Simulation summary

GaSb incorporating 20% GaAs and 10^19.3 zinc atoms per cm³, grown at 600 °C with anion share 0.9 under a hydrogen pressure of 10^−1 bar and subsequently heat-treated at 400 °C; our DFT code (r2SCAN); log₁₀ of the free-hole density n$_h$ in cm⁻³ 19.30; log₁₀ of the solute saturation concentration in cm⁻³ 20.69; chemical-potential supersaturation -0.709 eV
NdNi₂As₂ in #129, (112)-oriented surface; PET-MAD, on a structure that it relaxed and DFT didn't; E$_{ads}$(C) (MLIP relaxation and energy) 2.22 eV; E$_{ads}$(O) (MLIP relaxation and energy) -0.64 eV; E$_{ads}$(C) − E$_{ads}$(O) (MLIP relaxation and energies) 2.86 eV
RaIr2Ge2 in I4/mmm; r2SCAN+rVV10; E$_{form}$ -0.61 eV atom⁻¹
tetragonal CaRhGe in No. 129; DFT-PBEsol; E$_{form}$ -0.79 eV atom⁻¹
monoclinic Li$_8$HgCd$_3$Cl$_{16}$ in No. 6; r2SCAN+rVV10; decomposition energy ΔE$_d$ (compound minus competing phases) 35 meV/atom
orthorhombic HfZrGe$_2$ in No. 31; DFT (r2SCAN); net spin moment 0.00 Bohr magnetons per atom
rhombohedral SmLu$_2$Pd$_2$ in No. 148, (10$\bar{1}$1)-oriented surface; RPBE (remark: on (10−11), nearest to Lu); final-state energy E$_{FS}$ for H$_2$ dissociation (adjacent fragments, RPBE) -0.98 eV
cubic lithium gallium nitride in No. 206; hybrid DFT (HSE06); theoretical minimum direct energy gap 3.76 eV; vs expt.: band gap = 4.15 eV (cubic)
half-Heusler MgCuSb; DFT (r2SCAN); density 5.88 g cm⁻³; decomposition energy ΔE$_d$ (compound minus competing phases) -50 meV/atom; cohesion energy 3.05 eV atom⁻¹; total DOS at the Fermi energy 0.11 per eV per atom
Ta-doped Cu Σ5(310) grain boundary; VASP (PBEsol); grain boundary energy 0.059 J/m2; grain boundary segregation energy -1.22 eV per solute; embrittling potency -1.01 eV per solute; segregation energy of the most weakly bound solute -1.22 eV
α-lithium metaaluminate in No. 166, (10$\bar{1}$4)-oriented surface; DFT (r2SCAN); surface energy per unit area 1.12 J/m2
cubic barium tin oxide; DFT (r2SCAN); theoretical bandgap energy 1.57 eV; vs expt.: band gap = 3.0 eV
Cu2Al2SeS3 in Cmm2; HSE06+D3; net spin moment 0.00 Bohr magnetons per atom
W in Im-3m; DFT (r2SCAN); bulk elastic modulus 322 GPa; vs expt.: bulk modulus = 323 GPa
HfPd2Au in I4/mmm; DFT-PBE; E$_{form}$ -0.74 eV atom⁻¹
orthorhombic Ag$_3$SbS$_4$ in No. 31; DFT (r2SCAN); density 4.92 g cm⁻³; decomposition energy ΔE$_d$ (compound minus competing phases) 9 meV/atom; cohesion energy 3.05 eV atom⁻¹